Computed values

spinel cadmium chromium selenide | PBE+D3 (remark: D3 may have made this false) | K_0: 75 GPa [experiment: bulk modulus 81 GPa (powder, 300 K, synchrotron XRD in helium)]